Calculated properties

- SrCu2Te2 (I4/mmm), +2.4% uniaxial strain along [100]: PET-MAD-S 1.6+D3(BJ) (machine-learned potential) (remark: without LO-TO splitting) top optical phonon 148 cm-1
- Ga5P2Sb3 (Imm2): DFT (r2SCAN) (remark: without LO-TO splitting) top optical phonon 358 cm-1
- Ba2CrO4 (I4/mmm), on the lattice of Ba2MoO4: SevenNet-l3i5 (machine-learned potential) (remark: without LO-TO splitting) top optical phonon 446 cm-1
- ordered Hf0.5Ti0.5Au (P4mm, no. 99), -1.5% biaxial strain in the (001) plane: PET-MAD-S 1.6 (machine-learned potential) (remark: without LO-TO splitting) top optical phonon 244 cm-1
- Nb5W (C2/m, no. 12): PET-MAD-S 1.6 (machine-learned potential) (remark: without LO-TO splitting) top optical phonon 199 cm-1
- TaHfInC (P-3m1): MACE-MPA-0 (machine-learned potential) (remark: without LO-TO splitting) top optical phonon 540 cm-1
- Ti2WIn (P4/mmm, no. 123), +3% uniaxial strain along [110], other dimensions held: DFT (PBEsol) (remark: without LO-TO splitting) top optical phonon 282 cm-1
- Na3In3SeS5 (P31m, no. 157), at 0.5 GPa: hybrid DFT (HSE06) (remark: without LO-TO splitting) top optical phonon 287 cm-1
- TiRh5 (Cmmm): PET-MAD-S 1.6 (machine-learned potential) (remark: without LO-TO splitting) top optical phonon 245 cm-1
- BaHfAs2O8 (C2/m), on the lattice of BaTiAs2O8: DFT (PBEsol) (remark: without LO-TO splitting) top optical phonon 942 cm-1
- MgCuAl (Imma, no. 74), at 5 GPa: DFT (PBEsol) (remark: without LO-TO splitting) top optical phonon 475 cm-1
- Ce4Mn4SiGe3 (I4mm, no. 107): DFT (r2SCAN) (remark: without LO-TO splitting) top optical phonon 348 cm-1
- D022-type Ni3Al: hybrid DFT (HSE06) (remark: without LO-TO splitting) top optical phonon 333 cm-1
- Sn2SSeTe2 (P3m1, no. 156): rVV10 (remark: without LO-TO splitting) top optical phonon 244 cm-1
- CrSi2 (I4/mmm, no. 139): hybrid DFT (HSE06) (remark: without LO-TO splitting) top optical phonon 524 cm-1; vs experimental value: CrSi2 (P6422): highest zone-centre phonon 456 cm⁻¹ (single crystal, 295 K, circularly polarised Raman)
- BeGaAlSe4 (I-4, no. 82), -0.8% biaxial strain in the (001) plane: DFT (PBEsol) (remark: without LO-TO splitting) top optical phonon 492 cm-1
- CaAgCuSi2 (I-4m2, no. 119), at 1.5 GPa: PET-MAD-S 1.6 (machine-learned potential) (remark: without LO-TO splitting) top optical phonon 438 cm-1
- AgZn2InO4 (I-42m), -3% uniaxial strain along [110], other dimensions held: DFT (r2SCAN) (remark: without LO-TO splitting) top optical phonon 595 cm-1
- delta′-NbN, -0.75% uniaxial strain along [1-100]: HISS (remark: without LO-TO splitting) top optical phonon 726 cm-1
- Sr4Te3 (R-3m), +2% uniaxial strain along [11-20], other dimensions held: DFT (PBEsol) (remark: without LO-TO splitting) top optical phonon 145 cm-1
- Au6As2O6SeS (R3, no. 146): MACE-MPA-0 (machine-learned potential) (remark: without LO-TO splitting) top optical phonon 906 cm-1
- CsCl-type NiAl, +4.5% shear strain between [110] and [001]: EAM (force field) (remark: without LO-TO splitting) top optical phonon 352 cm-1
- monoclinic Lu2O3: PET-OMat-S (machine-learned potential) (remark: without LO-TO splitting) top optical phonon 627 cm-1; vs experimental value: Lu2O3 (Ia-3): highest zone-centre phonon 612 cm⁻¹ (Raman)
- Pd6InSb (P-6m2, no. 187): PET-OMat-S (machine-learned potential) (remark: without LO-TO splitting) top optical phonon 199 cm-1
- PbMgSeTe (R3m, no. 160): PET-OMAD-S (machine-learned potential) (remark: without LO-TO splitting) top optical phonon 199 cm-1
- Zr2Ir3Cd2 (R-3m, no. 166): DFT (r2SCAN) (remark: without LO-TO splitting) top optical phonon 201 cm-1
- NbTaCo (Imma, no. 74), on the lattice of NbTaV: DFT (r2SCAN) (remark: without LO-TO splitting) top optical phonon 272 cm-1
- Pb2CuS3 (Immm, no. 71): SevenNet-l3i5 (machine-learned potential) (remark: without LO-TO splitting) top optical phonon 253 cm-1
- Cu3AsTe2Se2 (C2, no. 5): DFT (r2SCAN) (remark: without LO-TO splitting) top optical phonon 208 cm-1
- Mg2Pb3 (R-3m, no. 166): PET-OMat-S (machine-learned potential) (remark: without LO-TO splitting) top optical phonon 189 cm-1
- Rb2AuF (Cmcm, no. 63): WC (remark: without LO-TO splitting) top optical phonon 245 cm-1
- LaPd4Zn (Cmmm, no. 65), -3% biaxial strain in the (100) plane: HISS (remark: without LO-TO splitting) top optical phonon 261 cm-1